DFT results

Task: estimate the rSCAN result for rhombohedral Ag3AsSe3 [#161] (remark: doubtful: it includes the strain energy of another functional's geometry).
Answer: ΔHf -0.13 eV per atom
Experiment gives it a formation enthalpy of -101.8 kJ/mol (powder, 298 K, EMF with solid electrolyte).

Q: What does optB88-vdW give for Ba2N [R-3m] (remark: doubtful: it includes the strain energy of another functional's geometry)?
A: The ΔHf is -0.59 eV per atom.

Q: What does r2SCAN+rVV10 give for tetragonal PtCoLa2C [#123]?
A: The ΔHf is -0.56 eV per atom.

Q: What does HSE06+BSE give for MgZrO3 [Amm2]?
A: The median energy of optical transitions is 7.569 eV.

Task: estimate the PBEsol result for cubic Pt6Sc2B [#225] (remark: doubtful: the cell is unstable against strain in DFT).
Answer: C11 268.4 GPa, C12 199.4 GPa and C44 -75.54 GPa

Task: estimate the r2SCAN+D3(BJ) result for monoclinic C2N4O4S3 [#15] (under 4.5 GPa pressure).
Answer: theoretical minimum vertical band gap 1.644 eV

Task: estimate the r2SCAN result for Ti3Pd3GeSi2 [Imm2].
Answer: ΔHf -0.70 eV per atom

Q: What does GAM give for In4Ga2P3As3 [P3m1]?
A: The theoretical band gap Eg is 0.00 eV.

Task: estimate the OFR2 result for ZrRhPdCo [Pmmm].
Answer: mean atomic volume 14.6 A^3/atom

Task: estimate the r2SCAN result for In2Se [Fmm2] (on the lattice of In2Te).
Answer: average DOS within approximately ±0.2 eV of the Fermi level 0.134 states/eV per atom

Task: estimate the HSE06 result for Cu3PSe4 [I-42m] (remark: doubtful).
Answer: electron band mass 0.15 m_0

Task: estimate the r2SCAN result for tetragonal BiSnGa [#107] ((100) in-plane biaxial strain of +1%) (remark: doubtful).
Answer: strain energy per atom 1.181 meV/atom